Computed values

With PBE+D3(BJ), we obtain for YLaGeI2 [No. 160] (remark: doubtful: the gap is so narrow that the bands may be inverted) a hole mass (harmonic mean over directions) of 0.599 m_e. With r2SCAN, we obtain for As at the O position in anatase-type stannic oxide (substitution level 1/20) a calculated gap between filled and empty levels of 0.799 eV. Calculations on SnGe5Si2 [No. 156] with PBEsol yield a lattice constant a of 4.027 Å and a lattice constant c of 13.30 Å. With PBEsol, we obtain for a (001) surface slab of ReW2 (~13 Å slab cut parallel to {110} of the cubic parent structure, with Nb occupying the outermost W sites) a work function of 4.77 eV. With r2SCAN, we obtain for LaCeTe6 [No. 38] (remark: doubtful: it includes the strain energy of another functional's geometry) an energy of formation of -1.19 eV/atom. With MACE-MPA-0 (machine-learned potential), we obtain for the neutral Mn self-interstitial in Ga4Mn [No. 229] (manganese-rich, 30 atoms/cell) a defect formation energy of 0.30 eV. With PBE0@PBE, we obtain for the (010) baddeleyite-type hafnia surface (film thickness 10.4 Å) a calculated band gap of 4.04 eV. As measured, bulk HfO2 (P21/c) has a band gap of 5.9 eV. Calculations on Ta at the Re position in MoReO6 [No. 129] (substitution level 1/4) with r²SCAN+SOC yield a density of states within about 0.4 eV of the Fermi level of 0.145 states/eV per atom. With r2SCAN, we obtain for a neutral Ge vacancy in GeSi3 [R-3] (32-atom cell, Ge-rich) (remark: doubtful: it includes the strain energy of another functional's geometry) a defect formation energy of 2.35 eV. Calculations on the (110) surface of HfZr2N3 [I4/mmm] (9.1 Å film) with r2SCAN (remark: doubtful: it includes the strain energy of another functional's geometry) yield a surface energy of 1.62 J/m2. Calculations on the (100) surface of HfZrO4 [Pmmn] (5.4 Å film) with r²SCAN+D3(BJ) yield a calculated smallest direct gap of 3.051 eV. Calculations on the (110) surface of tantalum metal (Ta) [No. 229] (film thickness 18.6 Å) with LDA (remark: doubtful: it includes the strain energy of another functional's geometry) yield a surface energy of 2.73 J/m2. When Ta (Im-3m) is measured, the mean surface energy is 2.5 J/m² (solid-vapor, at the melting point). With r2SCAN, we obtain for a neutral vacant P site (site 1 of 2) in Al7P2As5 [No. 160] (56-atom supercell) (remark: doubtful: the moment doesn't fit the electron count, so bands are partly filled on this k-mesh) a net spin moment of the cell of 0.778 μB and a largest spin moment on one atom of 0.057 μB. With MACE-MPA-0 (machine-learned potential), we obtain for Zr2N [No. 136] a volume of 16.3 Å³/atom. Calculations on the (0001) hcp zirconium surface (film thickness 10.2 Å) with optB88-vdW (remark: doubtful: it includes the strain energy of another functional's geometry) yield a surface energy of 1.87 J/m2. In the lab, Zr (α (hcp), P63/mmc) shows a mean surface energy of 1.9 J/m². Calculations on the (11-20) surface of InAlN2 [R-3m] (9.2 Å film) with optB88-vdW (remark: doubtful: it includes the strain energy of another functional's geometry) yield a surface energy of 1.89 J/m2. Calculations on a two-dimensional crystal of vanadium(III) chloride (VCl3) with r2SCAN (remark: doubtful) yield a work function of 6.12 eV. With RPBE, we obtain for PtVSi [No. 216] a net moment of 0.33 μB/atom. With LDA, we obtain for a neutral O vacancy (site 3 of 4) in Bi2Al4O9 [Pbam] (30-atom cell, from the pure elements) (remark: doubtful: it includes the strain energy of another functional's geometry) a defect formation energy of 5.27 eV. With PBE+D3, we obtain for Si at the Sb position (site 3 of 3) in Al2In4As3Sb3 [No. 156] (substitution level 1/9) (remark: doubtful: it includes the strain energy of another functional's geometry) a substitution energy of 1.05 eV. Calculations on Hg at the Al position in AlGa3O6 [No. 146] (substitution level 1/4) with PBEsol yield a substitution energy of 9.42 eV. With PBEsol, we obtain for Zn at the Ga position in Bi2GaIn [No. 115] (12.5% Zn doping) a density of states within about 0.4 eV of the Fermi level of 0.394 states/eV per atom. Calculations on a (0001) surface slab of tungsten disilicide (WSi2) (ca. 9 Å thick, outermost silicon exchanged for copper) with RPBE yield a density of states within about 0.2 eV of the Fermi level of 0.719 states/eV per atom. Calculations on a neutral Mn vacancy in MnS [R-3m] (28-atom cell) with PBE (remark: doubtful: the moment doesn't fit the electron count, so bands are partly filled on this k-mesh) yield a net spin moment of the cell of 3.788 μB and a largest spin moment on one atom of 4.069 μB.